Computed values

We ran PBEsol on Ba2Nb2O7 (C2/m) and found that its shear sound speed (polycrystalline) is 1.891 km/s and its Θ_D (elastic) is 233.8 K.

We ran r²SCAN on Ga3BN2P2 (P-4m2) (on the lattice of Al3BN2P2) and found that its minimum optical phonon frequency ω_min at the Γ point (imaginary modes negative) is 122.3 cm^-1.

We ran PET-OMat-S (machine-learned potential) on Sr2LaAl9 (R-3m) (remark: without LO-TO splitting) and found that its highest-frequency Γ mode without LO–TO splitting is 349 cm^-1.

We ran HSE06 on Na2GeN2 (I4/mmm) (-1.5% biaxial strain in the (100) plane) and found that its average volume per atom is 16 Å³/atom.

We ran DSH on Al2BP2As (I-4m2) (-2.4% biaxial strain in the (001) plane) and found that its calculated E_gap is 1.5 eV.

We ran r²SCAN on ZnO (zinc(II) oxide) (P3m1) (remark: without LO-TO splitting) and found that its highest-frequency Γ mode without LO–TO splitting is 560 cm^-1. In experiments on ZnO (P63mc), the highest zone-centre phonon is 551.7 cm⁻¹ (single crystal, 10 K, inelastic neutron scattering).

When ZnCdSe2 (Cm) is calculated with sX-LDA, the average volume per atom is 25 Å³/atom.

When InAl2NAs2 (P3m1) is calculated with HSE06, the N(E) within ~0.2 eV of E_F is 0.067 states/eV per atom.

We ran HSE06 on FeGe2 (I4/mcm) (at 9 GPa) and found that its net magnetic moment μ is 0.7 μB per atom.

We ran optB86b-vdW on ZrNbAl4 (F-43m) and found that its minimum optical phonon frequency ω_min at the Γ point (imaginary modes negative) is 140.8 cm^-1.

We ran MS2 on ZrW2AlC2 (P63/mmc) (on the lattice of ZrTa2AlC2) and found that its N(E) within ~0.4 eV of E_F is 0.502 states/eV per atom.

We ran B1WC on Ga4CO4 (I-4) (+1.5% uniaxial strain along [110], other dimensions held) and found that its calculated minimum vertical band gap is 3.311 eV.

When LiAlSiO4 (I-4) is calculated with PBEsol, the static ε_r is 6. As measured, LiAlSiO4 (β-eucryptite) has a static permittivity of 5.5 (ceramic, 99% dense, sintered with 3% Li2O-GeO2 glass).

When SrMg2F6 (P-31m) is calculated with LDA (remark: without LO-TO splitting), the highest-frequency Γ mode without LO–TO splitting is 488 cm^-1.

When TiPtS2Se2 (C2/m) is calculated with r2SCAN+rVV10, the average volume per atom is 21 Å³/atom.

When Na2CO3 (soda ash) (P63/mcm) is calculated with GLLB-SC, the calculated minimum vertical band gap is 8.288 eV.